How well do first-principles methods describe Cs2Th(AsO4)2 (I41/amd)?

Volume
- calculated, r2SCAN: 19.37 Å³/atom
- expt.: 19.19 Å³/atom (293 K, diffraction)